{"compound": "La4C4SO3", "space_group": "Cm, monoclinic", "method": "MACE-MPA-0+D3(BJ) (machine-learned potential)", "average volume per atom [A^3/atom]": 19.0}
{"compound": "BaCdAl2Si", "space_group": "Imm2, orthorhombic", "method": "PBEsol", "bulk modulus [GPa]": 59}
{"compound": "delafossite LaCuO2", "system": "-1.2% isotropic strain within the (0001) plane", "method": "r2SCAN+D3(BJ)-ATM+SOC", "calculated band gap [eV]": 2.79}
{"compound": "WZrTe4", "space_group": "R3m, rhombohedral", "method": "LDA", "electronic density of states near the Fermi level (within about 0.2 eV) [states/eV per atom]": 0.314}
{"compound": "AlBNP", "space_group": "Pmm2, orthorhombic", "system": "-3% biaxial (010) strain at constant perpendicular cell length", "method": "PBEsol", "lowest Γ-point phonon frequency excluding acoustic modes (imaginary reported as negative) [cm-1]": 268.3}
{"compound": "Mg5Co", "space_group": "P4/mmm", "method": "MACE-MPA-0 (machine-learned potential)", "remark": "doubtful: it relaxed to a cell whose proportions differ from the given one's by over 8%", "VRH shear modulus G [GPa]": 21.55, "aggregate Young's modulus Y (VRH) [GPa]": 55.80, "C11 [GPa]": 83.28, "C12 [GPa]": 25.81, "C13 [GPa]": 37.39, "C33 [GPa]": 48.92}
{"compound": "Al2B2P3As", "space_group": "P3m1", "method": "HSE06", "formation energy from the elements [eV per atom]": -0.23}
{"compound": "ordered AuBr1.5Cl0.5", "space_group": "Pm, monoclinic", "system": "external pressure of 8 GPa", "method": "LDA", "remark": "without LO-TO splitting", "top zone-centre optical mode [cm-1]": 269}
{"compound": "NiGa2Se4", "space_group": "I-42m", "method": "PBEsol+SOC", "net spin moment [μ_B/atom]": 0.00}
{"compound": "BaAgGe", "space_group": "P4/nmm, tetragonal", "method": "r2SCAN", "average volume per atom [A^3/atom]": 28.0}
{"compound": "Pb3SnS4", "space_group": "R-3m, rhombohedral", "method": "HSE06", "calculated band gap [eV]": 0.52}
{"compound": "Hf8Rh2AgAu", "space_group": "I4/mmm", "method": "TM", "average volume per atom [A^3/atom]": 19.2}
{"compound": "Ba3La", "space_group": "Cmmm", "system": "on the lattice of Ba3Sr", "method": "HISS", "lowest Γ-point phonon frequency excluding acoustic modes (imaginary reported as negative) [cm-1]": 17.48}
{"compound": "Rh3AsP", "space_group": "I2_12_12_1, orthorhombic", "system": "+2.4% isotropic strain within the (100) plane", "method": "HISS", "calculated band gap [eV]": 0.00}
{"compound": "ordered SrHf0.5Zr0.5O3", "space_group": "Pm, monoclinic", "method": "r2SCAN+rVV10", "CBM effective mass [m_0]": 0.54}
{"compound": "BaIr2O6", "space_group": "P-31m, trigonal", "method": "MACE-MPA-0 (machine-learned potential)", "bulk modulus [GPa]": 86}
{"compound": "V2MoSi", "space_group": "Ama2, orthorhombic", "method": "optB88-vdW", "remark": "doubtful: the average over energy may be far from the value at the Fermi level itself, and can even change the other way", "electronic density of states near the Fermi level (within about 0.2 eV) [states/eV per atom]": 0.804}
{"compound": "ZrHf2SSe5", "space_group": "P3m1, trigonal", "method": "HSE06+D3(BJ)", "bulk modulus [GPa]": 44}
{"compound": "V6CuPd", "space_group": "Pm-3, cubic", "method": "SCAN", "average volume per atom [A^3/atom]": 13.1}
{"compound": "TiTaCN", "space_group": "R-3m, rhombohedral", "method": "PET-OMAD-S (machine-learned potential)", "lowest Γ-point phonon frequency excluding acoustic modes (imaginary reported as negative) [cm-1]": 117.2}
{"compound": "Y2Pd2Ge", "space_group": "Immm", "method": "MACE-MPA-0 (machine-learned potential)", "VRH shear modulus G [GPa]": 29.20, "aggregate Young's modulus Y (VRH) [GPa]": 79.08, "VRH Poisson's ratio": 0.354, "speed of sound (longitudinal, polycrystalline) [km s⁻¹]": 4.196, "transverse sound velocity v_t of the polycrystalline aggregate [km s⁻¹]": 1.996, "θ_D from the mean sound velocity [K]": 242.3}
{"compound": "AgZnInS3", "space_group": "Cm, monoclinic", "method": "r2SCAN+D4", "calculated band gap [eV]": 0.87}
{"compound": "CaTaN2", "space_group": "R-3m", "method": "HISS", "average volume per atom [A^3/atom]": 11.8}
{"compound": "titanium ditelluride", "space_group": "R3m, rhombohedral", "method": "rVV10", "average volume per atom [A^3/atom]": 28.5, "observed": "TiTe2 (P-3m1): volume = 26.76 Å³/atom (diffraction)"}
{"compound": "CuAlCOCl4", "space_group": "P-1, triclinic", "system": "[100] axis strained uniaxially by -0.5%", "method": "rVV10", "average volume per atom [A^3/atom]": 22.8, "observed": "unstrained CuAlCOCl4 (P-1): volume = 24.41 Å³/atom (298 K, diffraction)"}
{"compound": "Li2Ga", "space_group": "Cmcm, orthorhombic", "system": "+2% [010] uniaxial strain, lateral dimensions fixed", "method": "PET-MAD-S 1.6 (machine-learned potential)", "remark": "without LO-TO splitting", "top zone-centre optical mode [cm-1]": 404}
{"compound": "WRu2Ni", "space_group": "P4/mmm, tetragonal", "method": "WC", "electronic density of states near the Fermi level (within about 0.2 eV) [states/eV per atom]": 0.601, "mean Fermi velocity ⟨v_F⟩ [10⁵ m/s]": 4.524}
{"compound": "Co3Ga2B2", "space_group": "Cmmm, orthorhombic", "method": "PBEsol", "electronic density of states near the Fermi level (within about 0.2 eV) [states/eV per atom]": 0.651, "VRH shear modulus G [GPa]": 67.23, "aggregate Young's modulus Y (VRH) [GPa]": 181.6, "VRH Poisson's ratio": 0.351, "speed of sound (longitudinal, polycrystalline) [km s⁻¹]": 5.937, "transverse sound velocity v_t of the polycrystalline aggregate [km s⁻¹]": 2.847}
{"compound": "NiCr", "space_group": "Pmma, orthorhombic", "method": "PBEsol", "average volume per atom [A^3/atom]": 10.7}
{"compound": "ScInCO", "space_group": "R-3m, rhombohedral", "method": "PBEsol", "bulk modulus [GPa]": 148}
{"compound": "Ba4Au2AsP", "space_group": "P2/m", "method": "PET-MAD-S 1.6 (machine-learned potential)", "average volume per atom [A^3/atom]": 36.9}
{"compound": "VFeO3", "space_group": "R3, rhombohedral", "method": "HSE06", "net spin moment [μ_B/atom]": 0.40, "observed": "VFeO3 (phase not stated): saturation moment per atom = 0.03 μB (4.2 K, at 11 kG, weak net moment, vibrating coil magnetometer)"}